DFT results

crystal & space group & system & experiment & method & remark & result \\
\hline
Hg3ZnTe4 & Amm2 & at 2 GPa & - & HSE06 & - & calculated lowest direct band-gap energy E$_{dir}$ 0.491 eV \\
Al$_{3}$N$_{2}$P & No. 156 & strained +3% in shear between [0001] and [11$\bar{2}$0] & - & HISS & doubtful & calculated lowest direct band-gap energy E$_{dir}$ 0.392 eV \\
NaLiSeO$_{4}$ & No. 82 & - & - & DSH & - & calculated lowest direct band-gap energy E$_{dir}$ 9.631 eV \\
Ca$_{3}$S$_{2}$Te & No. 164 & (0001) biaxial strain, ε$_{∥}$ = -2.25%, ε$_{⊥}$ = 0 & - & HSE06 & - & calculated lowest direct band-gap energy E$_{dir}$ 2.794 eV \\
RbYS$_{2}$ & No. 160 & - & - & rSCAN & - & calculated lowest direct band-gap energy E$_{dir}$ 3.491 eV \\
Cd2SiO4 & I4/mmm & - & - & PBEsol & - & calculated lowest direct band-gap energy E$_{dir}$ 1.998 eV \\
Mg$_{2}$Zn$_{2}$S$_{3}$Te & No. 38 & - & - & DD-r2SCANH & - & calculated lowest direct band-gap energy E$_{dir}$ 2.652 eV \\
stannite CZGeS & - & - & band gap 2.25 eV (stannite, 300 K, direct) & LDA & - & calculated lowest direct band-gap energy E$_{dir}$ 0.450 eV \\
tellurium(IV) oxide & No. 43 & (001) biaxial strain, ε$_{∥}$ = +3%, ε$_{⊥}$ = 0 & unstrained TeO2 (alpha-TeO2 (paratellurite), P41212): smallest direct gap 3.79 eV (powder, diffuse reflectance spectroscopy) & HSE06 & - & calculated lowest direct band-gap energy E$_{dir}$ 4.917 eV \\
KNa$_{2}$PO$_{3}$S & No. 8 & (001) biaxial strain, ε = -1% & - & HSE06 & - & calculated lowest direct band-gap energy E$_{dir}$ 5.750 eV \\
Li3BrICl & Cc & +1.5% biaxial strain in the (100) plane & - & r2SCANh & - & calculated lowest direct band-gap energy E$_{dir}$ 5.638 eV \\
Ba$_{4}$N$_{2}$HCl & No. 166 & - & - & PBE0 & - & calculated lowest direct band-gap energy E$_{dir}$ 2.760 eV; Hill-averaged shear modulus G$_{H}$ 20.11 GPa; E$_{Hill}$ 51.43 GPa; C$_{11}$ 69.72 GPa; C$_{12}$ 28.36 GPa; C$_{13}$ 22.02 GPa \\
YScIn2N4 & R-3m & at 15 GPa & - & DSH & - & calculated lowest direct band-gap energy E$_{dir}$ 3.808 eV \\
rhombohedral tetraaluminium tricarbide & No. 166 & (11$\bar{2}$0) biaxial strain, ε = -1.5% & - & HSE06 & - & calculated lowest direct band-gap energy E$_{dir}$ 2.876 eV \\
chalcopyrite magnesium silicon nitride & - & - & MgSiN2 (Pna21): smallest direct gap 6.35 eV (film, optical transmittance) & evGW0@PBEsol & - & calculated lowest direct band-gap energy E$_{dir}$ 5.121 eV \\
AlB$_{4}$N$_{5}$ & No. 160 & external pressure of 20 GPa & - & r2SCANh & - & calculated lowest direct band-gap energy E$_{dir}$ 5.369 eV \\
SiSbH & P3m1 & - & - & r2SCAN+D3(BJ) & - & calculated lowest direct band-gap energy E$_{dir}$ 2.391 eV \\
CaGeTe$_{2}$ & No. 166 & - & - & HSE06 & - & calculated lowest direct band-gap energy E$_{dir}$ 2.091 eV; directionally averaged hole effective mass (harmonic mean) 0.915 mₑ \\
magnesium telluride & No. 166 & uniaxially strained by +2% along [11$\bar{2}$0] & unstrained MgTe (zincblende, F-43m): band gap 3.4 eV (direct, low temperature) & HSE06+D3 & - & calculated lowest direct band-gap energy E$_{dir}$ 2.952 eV; E$_{strained}$ − E$_{unstrained}$ 1.381 meV/atom; σ (uniaxial, tension positive) 0.672 GPa \\
CdMg2S2Se & R3m & at 2 GPa & - & OFR2 & - & calculated lowest direct band-gap energy E$_{dir}$ 1.894 eV \\
ZrSn$_{2}$S$_{2}$Se$_{4}$ & No. 156 & +2.4% [0001] uniaxial strain, lateral dimensions fixed & - & HSEsol & - & calculated lowest direct band-gap energy E$_{dir}$ 1.572 eV \\
CsCaN$_{3}$O$_{6}$ & No. 146 & - & - & r2SCAN0+SOC & - & calculated lowest direct band-gap energy E$_{dir}$ 5.892 eV \\
HfHgSe2 & R-3m & on the lattice of HfHgS2 & - & HSE06 & - & calculated lowest direct band-gap energy E$_{dir}$ 0.495 eV \\
KGaO2 & Pna21 & on the lattice of KAlO2 & - & HISS & - & calculated lowest direct band-gap energy E$_{dir}$ 6.247 eV \\
In$_{4}$SeS$_{3}$ & No. 8 & (100) biaxial strain, ε = +0.5% & - & HSE06+D3(BJ) & - & calculated lowest direct band-gap energy E$_{dir}$ 1.391 eV; E$_{strained}$ − E$_{unstrained}$ 0.393 meV/atom; ⟨σ$_{∥}$⟩ (tension positive) 0.474 GPa \\
BaAs2O4 & R-3m & - & - & r2SCAN+D4 & - & calculated lowest direct band-gap energy E$_{dir}$ 3.031 eV \\
Sr$_{2}$ZnO$_{3}$ & No. 71 & - & - & HSE06 & - & calculated lowest direct band-gap energy E$_{dir}$ 2.506 eV \\
Ag$_{2}$SiSe$_{3}$ & No. 14 & uniaxially strained by -2.4% along [010] & - & HSE06 & - & calculated lowest direct band-gap energy E$_{dir}$ 1.907 eV; E$_{strained}$ − E$_{unstrained}$ 1.526 meV/atom; σ (uniaxial, tension positive) -0.821 GPa \\
KInCl$_{3}$ & No. 146 & (0001) biaxial strain, ε = -1% & - & PBEsol & - & calculated lowest direct band-gap energy E$_{dir}$ 2.238 eV \\
4H-carborundum & - & (10$\bar{1}$0) biaxial strain, ε = +3% & unstrained SiC (cubic, F-43m): smallest direct gap 6.0 eV (300 K) & HSE06 & - & calculated lowest direct band-gap energy E$_{dir}$ 4.204 eV \\
alpha-divanadium pentoxide & No. 59 & (100) biaxial strain, ε = +3% & unstrained V2O5 (Pmmn): smallest direct gap 2.3 eV (powder, diffuse reflectance) & PBEsol0 & - & calculated lowest direct band-gap energy E$_{dir}$ 4.603 eV \\
Cd5ZnSSe5 & R3 & - & - & r²SCAN & - & calculated lowest direct band-gap energy E$_{dir}$ 1.282 eV \\